First-principles data

[r²SCAN] orthorhombic zirconium chromium silicide (Zr2Cr4Si5) in Ibam, no. 72, (101) slab: work function φ = 4.1 eV
[r²SCAN] trigonal BiGaTeO6 in P312, no. 149: B0 = 151 GPa
[r2SCANh] trigonal calcium copper tin sulfide (Ca7Cu16SnS16) in P-3m1, no. 164: mean atomic volume = 17 Å3/atom
[r2SCAN+U] Li2ZnW2O8 in P-1: ΔHf = -2.2 eV atom⁻¹
[r2SCAN+rVV10] monoclinic C2SO4F4 in P2_1/c, no. 14: modulus of rigidity = 5 GPa, E-modulus = 14 GPa
[r²SCAN] Y4HfN5 in I4/m, neutral N vacancy: net moment change per monovacancy (ΔM_vac) = 0.00 Bohr magnetons
[r²SCAN] tetragonal intermetallic FeIr3Al4 in P4/mmm, no. 123: ΔHf = -0.8 eV atom⁻¹
[DD-r2SCANH] Dy2O2(CN2) in P-3m1 (remark: 4f levels left out): DD-r²SCANH direct–fundamental gap difference Eg,dir − Eg = 0.00 eV
[HSE06] orthorhombic magnesium cadmium selenide (MgCdSe2) in Pna2_1, no. 33: ΔHf = -1.1 eV atom⁻¹
[the study of a defect (r2SCAN, along one configuration coordinate)] tetragonal BeZnSi2As4 in I-4, no. 82, Cu_Be: full width at half maximum of the defect emission at 300 K = 0.13 eV
[HSE06] trigonal calcium magnesium nitride (CaMg2N2) in P-3m1, no. 164: calculated band gap Eg = 3.3 eV [observed: band gap = 3.25 eV (powder, optical reflectance)]
[r2SCAN+rVV10] cubic Ti2C: modulus of rigidity = 82 GPa, E-modulus = 208 GPa
[r²SCAN] monoclinic Sc3Te2S2 (31-1) in C2/m, no. 12: work function φ = 4.1 eV
[r²SCAN] CuZr4Se4S4 in F-43m: magnetic moment per atom = 0.0 μB per atom
[r²SCAN] hexagonal niobium silicide (Nb5Si3) in P6_3/mcm, no. 193: minimum site-exchange energy of two unlike atoms = 3.53 eV
[r²SCAN] hcp Hf: elongation of the Wulff polyhedron = 1.02, ECS flatness = 1, Wulff-averaged surface energy = 2.00 J/m2, 5 nm particle formation energy = 0.346 eV atom⁻¹, sphericity of the Wulff shape = 0.97, {0001} Wulff area fraction = 8.5 %
[r²SCAN] orthorhombic strontium lanthanum oxide (Sr2La2O5) in Cmce, no. 64, (201) slab: surface energy per unit area = 1.0 J/m2
[r²SCAN] LuNi4As2 in P42/mnm, interstitial H: binding energy Eb of one inserted H atom = -0.06 eV, change in cell volume induced by one extra hydrogen atom = 3.9 Å³, difference in total cell magnetic moment (with minus without one interstitial H atom) = 0.00 Bohr magnetons
[r²SCAN] wolframite-type ScNbO4: (∂Eg/∂T)_V at T ≈ 300 K (fixed cell, r²SCAN phonons) = -0.625 meV/K
[r2SCAN+U] monoclinic zirconium vanadium oxide (ZrV3O9) in Cc, no. 9, (010) slab: ΔE_ads(H2O) at a metal/metalloid cation site = -1.16 eV, ΔE_ads(NH3) at a metal/metalloid cation site = -1.63 eV, relative energy of adsorption ΔEad(H2O) − ΔEad(NH3) at a surface metal or metalloid ion = 0.47 eV
[r²SCAN] Hf5N4 in R-3m, dilute Co solute: solution enthalpy ΔH_sol of cobalt = 1.07 eV, enthalpy of solution of Co at saturation = 1.54 eV, relaxation volume of the Co solute = 10.3 Å³
[r²SCAN] LaAuO3 in Pbcm, (101) surface: surface energy per unit area = 1.0 J/m2
[r²SCAN] orthorhombic intermetallic Fe5Ni in Cmmm, no. 65: magnetic moment per atom = 2.4 μB per atom
[RPBE] hexagonal intermetallic BaSn3 (10-10) in P6_3/mmc, no. 194: hydrogen adsorption energy calculated with the RPBE functional = 0.49 eV, OH adsorption energy (RPBE) = -0.45 eV, ΔE(*H) − ΔE(*OH) (GGA-RPBE) = 0.94 eV
[optB88-vdW] trigonal TaSeS in P3m1, no. 156: mean atomic volume = 21 Å3/atom
[r²SCAN] tetragonal intermetallic Nb3Tc (102) in P4/mmm, no. 123: surface energy per unit area = 2.6 J/m2
[r2SCAN+rVV10] tetragonal Cu2SBr (100) in I-42d, no. 122: work function φ = 6.0 eV
[r2SCAN+rVV10] Ti4VSi3 in I4/mcm: elongation of the Wulff polyhedron = 1, ECS flatness = 1.06, percentage of total facet area from the dominant form in the equilibrium morphology = 31 %, Wulff-averaged surface energy = 2.581 J/m2, 5 nm particle formation energy = -0.511 eV atom⁻¹, sphericity of the Wulff shape = 0.98
[r²SCAN] CaLaGa3OS6 in P21: ΔHf = -1.7 eV atom⁻¹
[r2SCAN+rVV10] orthorhombic intermetallic Ca3Cu3Ga8 in Immm, no. 71: mean atomic volume = 18 Å3/atom
[r²SCAN] Hf3Zr6O in Cmc21, interstitial Be: binding energy Eb of one inserted Be atom = -1.45 eV, change in cell volume induced by one extra beryllium atom = 11.3 Å³, difference in total cell magnetic moment (with minus without one interstitial Be atom) = 0.00 Bohr magnetons
[r²SCAN] orthorhombic intermetallic Co3Pt5 (111) in Cmmm, no. 65: work function φ = 5.0 eV